Calculated properties

At the DFT-LDA level, SiGeCl₄ (#31) (remark: without LO-TO splitting) shows a maximum zone-center phonon frequency (no LO-TO splitting) of 608 1/cm.
According to DFT (PBEsol), V₃Cu (#65) (at 10 GPa) (remark: without LO-TO splitting) has a maximum zone-center phonon frequency (no LO-TO splitting) of 312 1/cm.
According to optB88-vdW, Ti3Pt2Ga (P4/mmm) (remark: without LO-TO splitting) has a maximum zone-center phonon frequency (no LO-TO splitting) of 291 1/cm.
According to DFT (PBEsol), Tl₂MgSiS₄ (#121) (remark: without LO-TO splitting) has a maximum zone-center phonon frequency (no LO-TO splitting) of 499 1/cm.
At the rVV10 level, ZrSnSSe₃ (#156) (at 1.5 GPa) (remark: without LO-TO splitting) shows a maximum zone-center phonon frequency (no LO-TO splitting) of 291 1/cm.
At the DFT-LDA level, pyrite-type RuTe₂ (at 3 GPa) (remark: without LO-TO splitting) shows a maximum zone-center phonon frequency (no LO-TO splitting) of 247 1/cm. In experiments on RuTe2 (Pa-3) at ambient pressure, the highest zone-centre phonon is 247 cm⁻¹ (single crystal, 80 K, far-infrared reflectance peak).
At the r2SCAN meta-GGA level, Mn2CuMoO6 (R3) (remark: doubtful; without LO-TO splitting) shows a maximum zone-center phonon frequency (no LO-TO splitting) of 659 1/cm.
At the r2SCAN meta-GGA level, Pb₄SSeTe₂ (#160) (remark: without LO-TO splitting) shows a maximum zone-center phonon frequency (no LO-TO splitting) of 190 1/cm.
At the r2SCAN meta-GGA level, Ni5AuSn6 (R-3) (remark: without LO-TO splitting) shows a maximum zone-center phonon frequency (no LO-TO splitting) of 253 1/cm.
According to r2SCAN meta-GGA, PdCdF₆ (#148) (remark: without LO-TO splitting) has a maximum zone-center phonon frequency (no LO-TO splitting) of 583 1/cm.
According to DFT (PBEsol), LaYMn₂Co₂Sb₄ (#21) (remark: without LO-TO splitting) has a maximum zone-center phonon frequency (no LO-TO splitting) of 264 1/cm.
At the HSE12s level, LaZrCo2 (P4/mmm) (remark: without LO-TO splitting) shows a maximum zone-center phonon frequency (no LO-TO splitting) of 211 1/cm.
At the DFT (PBEsol) level, Cs₂SrPbCl₆ (#225) (remark: without LO-TO splitting) shows a maximum zone-center phonon frequency (no LO-TO splitting) of 268 1/cm.
According to DFT (PBEsol), Cu₄SnSiS₆ (#8) (remark: without LO-TO splitting) has a maximum zone-center phonon frequency (no LO-TO splitting) of 512 1/cm.
According to DFT (PBEsol), Cd₃ZnSe₄ (#121) (remark: without LO-TO splitting) has a maximum zone-center phonon frequency (no LO-TO splitting) of 206 1/cm.
According to PET-OMAD-S (machine-learned potential), Pd₄Zn₂AgSn (#123) (remark: without LO-TO splitting) has a maximum zone-center phonon frequency (no LO-TO splitting) of 205 1/cm.
At the PET-OMAD-S+D3(BJ) (machine-learned potential) level, SnCl₃ (#12) (at 4 GPa) (remark: doubtful: the cells may differ in a second way, such as a distortion that only some of them made, so their differences needn't come from the stated change; without LO-TO splitting) shows a maximum zone-center phonon frequency (no LO-TO splitting) of 380 1/cm.
According to optB88-vdW, rock-salt PbSe (Fm-3m) (+1.8% shear strain between [001] and [110]) (remark: without LO-TO splitting) has a maximum zone-center phonon frequency (no LO-TO splitting) of 48 1/cm. Experimentally, unstrained PbSe (NaCl type, Fm-3m) has a zone-centre TO phonon of 44 cm⁻¹ (77 K).
At the PET-OMat-S (machine-learned potential) level, LaPtNiSi (#160) (remark: without LO-TO splitting) shows a maximum zone-center phonon frequency (no LO-TO splitting) of 325 1/cm.
At the DFT (PBEsol) level, MoNi₅ (#65) (remark: without LO-TO splitting) shows a maximum zone-center phonon frequency (no LO-TO splitting) of 274 1/cm.
At the r2SCAN meta-GGA level, ZrTiGe₂O₈ (#21) (remark: without LO-TO splitting) shows a maximum zone-center phonon frequency (no LO-TO splitting) of 843 1/cm.
At the DFT (PBEsol) level, Ta₂V₄C₃N₃ (#156) (remark: without LO-TO splitting) shows a maximum zone-center phonon frequency (no LO-TO splitting) of 747 1/cm.
According to r2SCAN meta-GGA, PbCdSn₂Se₄ (#10) (-0.75% uniaxial strain along [100]) (remark: without LO-TO splitting) has a maximum zone-center phonon frequency (no LO-TO splitting) of 154 1/cm.
According to DFT (PBEsol), Cu₂ZnSnSeTe₃ (#8) (+3% biaxial strain in the (001) plane) (remark: without LO-TO splitting) has a maximum zone-center phonon frequency (no LO-TO splitting) of 193 1/cm.
According to r2SCAN meta-GGA, AuAg2Sn (P3m1) (remark: without LO-TO splitting) has a maximum zone-center phonon frequency (no LO-TO splitting) of 153 1/cm.
At the r2SCAN meta-GGA level, Sc2Mn2Ni3Ru (Fmmm) (remark: without LO-TO splitting) shows a maximum zone-center phonon frequency (no LO-TO splitting) of 298 1/cm.
According to DFT (PBEsol), Ti₃Mo₂Al (#123) (remark: without LO-TO splitting) has a maximum zone-center phonon frequency (no LO-TO splitting) of 317 1/cm.
At the HSE06 hybrid DFT level, MgHfPtZn (#216) (-0.75% biaxial strain in the (001) plane) (remark: without LO-TO splitting) shows a maximum zone-center phonon frequency (no LO-TO splitting) of 274 1/cm.
According to r2SCAN meta-GGA, LuWO₄ (#13) (remark: without LO-TO splitting) has a maximum zone-center phonon frequency (no LO-TO splitting) of 838 1/cm.
At the r²SCAN+D3(BJ) level, ZrTi₂SnS₈ (#10) (+0.75% biaxial strain in the (001) plane) (remark: without LO-TO splitting) shows a maximum zone-center phonon frequency (no LO-TO splitting) of 374 1/cm.
At the SevenNet-0+D3(BJ) (machine-learned potential) level, Hf₂GeS₄Se₂ (#8) (on the lattice of Hf2ZrS4Se2) (remark: without LO-TO splitting) shows a maximum zone-center phonon frequency (no LO-TO splitting) of 305 1/cm.
According to HSE06 hybrid DFT, Ta₂NbWAg₂ (#65) (remark: without LO-TO splitting) has a maximum zone-center phonon frequency (no LO-TO splitting) of 221 1/cm.